DFT results

When Bi1 La4 Sb1 [Cmmm, No. 65] is calculated with r2SCAN+SOC, the calculated energy band gap is 0.00 eV.

When As2 Ba1 Cu1 Ir1 [I-4m2, No. 119] is calculated with SevenNet-l3i5 (machine-learned potential), the volume per atom is 21.5 Å3/atom.

When zinc-blende cadmium selenide [F-43m, No. 216] is calculated with MACE-MPA-0+D3(BJ) (machine-learned potential), the polycrystalline longitudinal elastic wave velocity v$_{l}$ is 3.260 km/s, the transverse acoustic velocity v$_{T}$ in polycrystalline form is 1.412 km/s and the θ$_{D}$ from elastic constants is 154.7 K. When CdSe (P63mc) is measured, the longitudinal speed of sound is 3.86 km/s (single crystal, 300 K, piezoelectrically active mode), the transverse speed of sound is 1.59 km/s and the Debye temperature is 181 K.

We ran PBE+D3(BJ) on S1 Sb2 Se1 Te1 [R3m, No. 160] (+1.5% biaxial strain in the (0001) plane, other dimensions held) and found that its E$_{strain}$ is 4.216 meV per atom and its mean in-plane stress (negative in compression) is 1.662 GPa.

We ran DFT (PBEsol) on N4 Nb1 Ti2 V1 [R3m, No. 160] (+1.5% biaxial strain in the (10-10) plane) and found that its density of states N(E) averaged over approximately E$_{F}$ ± 0.2 eV is 0.517 states/eV per atom, its E$_{strain}$ is 7.456 meV per atom and its mean in-plane stress (negative in compression) is 8.375 GPa.

When Ga2 N3 Y1 [C2/c, No. 15] is calculated with DFT (PBEsol), the calculated minimum direct band gap is 1.700 eV.

We ran DFT (PBE) on Ge1 Nb1 Si1 Zr1 [Pmm2, No. 25] (remark: doubtful: it includes the strain energy of another functional's geometry) and found that its formation enthalpy is -0.40 eV/atom.

We ran MACE-MPA-0+D3(BJ) (machine-learned potential) on xenotime yttrium orthophosphate [I4$_{1}$/amd, No. 141] and found that its formation enthalpy is -3.27 eV/atom.

We ran EAM (force field) on epsilon-iron (-1.5% uniaxial strain along [11-20]) and found that its volume per atom is 11.7 Å3/atom. In experiments on unstrained Fe (Im-3m), the volume is 11.77 Å³/atom (300 K, diffraction).

When C4 Mo3 Ti1 [C2/m, No. 12] (+1% biaxial strain in the (001) plane, other dimensions held) is calculated with PET-OMAD-S (machine-learned potential), the E$_{strain}$ is 4.430 meV per atom and the mean in-plane stress (negative in compression) is 6.920 GPa.

We ran DFT (PBE) on B20 nickel monosilicide and found that its ν$_{H}$ is 0.381, its polycrystalline longitudinal elastic wave velocity v$_{l}$ is 6.218 km/s, its transverse acoustic velocity v$_{T}$ in polycrystalline form is 2.728 km/s and its θ$_{D}$ from elastic constants is 405.9 K. When NiSi (Pnma) is measured, the Debye temperature is 497 K (single crystal, calorimetric, T^3 term of the low-temperature specific heat).

We ran DFT (PBEsol) on V2N [I41/amd] (+1.12% shear strain between [110] and [001]) and found that its average nearest-neighbor distance is 1.928 Å, its shortest N–X distance (X in the first shell) is 1.928 Å and its maximum distance from N to its first-shell neighbors is 1.985 Å.

When double perovskite LiSr$_{2}$ReO$_{6}$ [Fm-3m, No. 225] (+3% uniaxial strain along [111], other dimensions held) is calculated with r2SCAN meta-GGA, the average nearest-neighbor distance is 2.076 Å, the shortest Li–X distance (X in the first shell) is 2.089 Å and the maximum distance from Li to its first-shell neighbors is 2.089 Å.

When N4 Nb1 Ta2 Ti1 [P3m1, No. 156] (+1% biaxial strain in the (0001) plane) is calculated with DFT (PBE), the density of states N(E) averaged over approximately E$_{F}$ ± 0.4 eV is 0.318 states/eV per atom.

We ran DFT (PBE) on hexagonal cadmium telluride (+1.5% shear strain between [0001] and [1-100]) and found that its E$_{strain}$ is 0.286 meV per atom and its shear stress component is 0.170 GPa.

When ordered NiSi$_{0.25}$Ge$_{0.75}$ [Pmn2$_{1}$, No. 31] (+3% uniaxial strain along [001]) is calculated with r2SCAN meta-GGA (remark: doubtful), the E$_{strain}$ is 3.726 meV per atom.

We ran DFT (PBEsol) on Ga4 Ni1 Zn1 [C2/m, No. 12] (-0.75% biaxial strain in the (001) plane) and found that its unit cell dimension a is 7.035 Å, its b-axis length is 4.041 Å, its c-axis lattice parameter is 7.215 Å, its volumetric mass density is 6.922 g/cm^3, its average nearest-neighbor distance is 2.431 Å and its shortest Zn–X distance (X in the first shell) is 2.546 Å.

When Al1 La2 O6 Ru1 [P4/mmm, No. 123] is calculated with DFT (PBEsol), the formation enthalpy is -2.78 eV/atom.

When rock-salt zirconium mononitride [Fm-3m, No. 225] (+2.4% biaxial strain in the (001) plane) is calculated with WC, the minimum optical phonon frequency ω$_{min}$ at the Γ point (imaginary modes negative) is 422.0 cm^-1.

When ordered Ba$_{0.5}$Sr$_{0.5}$ZrO$_{3}$ [P4/mmm, No. 123] (+2% biaxial strain in the (001) plane, other dimensions held) is calculated with PET-OMAD-S (machine-learned potential), the E$_{strain}$ is 13.04 meV per atom and the mean in-plane stress (negative in compression) is 6.894 GPa.

We ran MACE-MPA-0 (machine-learned potential) on ordered AlAs$_{0.5}$Sb$_{0.5}$ [R3m, No. 160] (+0.75% biaxial strain in the (0001) plane) and found that its volume per atom is 26.6 Å3/atom.

We ran PBE+rVV10L on MnSe$_{2}$ (manganese diselenide) [Fd-3m, No. 227] and found that its density of states N(E) averaged over approximately E$_{F}$ ± 0.4 eV is 0.392 states/eV per atom, its spin polarisation near the Fermi level is -3.96 % and its largest single-site spin moment (m$_{max}$) is 2.988 μ_B. Measurements on MnSe2 (pyrite, Pa-3) find an ordered moment of 5 μB (for Mn).

We ran MACE-MPA-0 (machine-learned potential) on Fe1 Pd1 Sc1 [Imma, No. 74] and found that its G$_{H}$ is 39.78 GPa, its VRH Young's modulus is 105.0 GPa, its ν$_{H}$ is 0.320, its polycrystalline longitudinal elastic wave velocity v$_{l}$ is 4.606 km/s, its transverse acoustic velocity v$_{T}$ in polycrystalline form is 2.370 km/s and its θ$_{D}$ from elastic constants is 312.3 K.

When Co1 Cu1 [I4$_{1}$/amd, No. 141] is calculated with MACE-MPA-0 (machine-learned potential), the formation enthalpy is 0.15 eV/atom.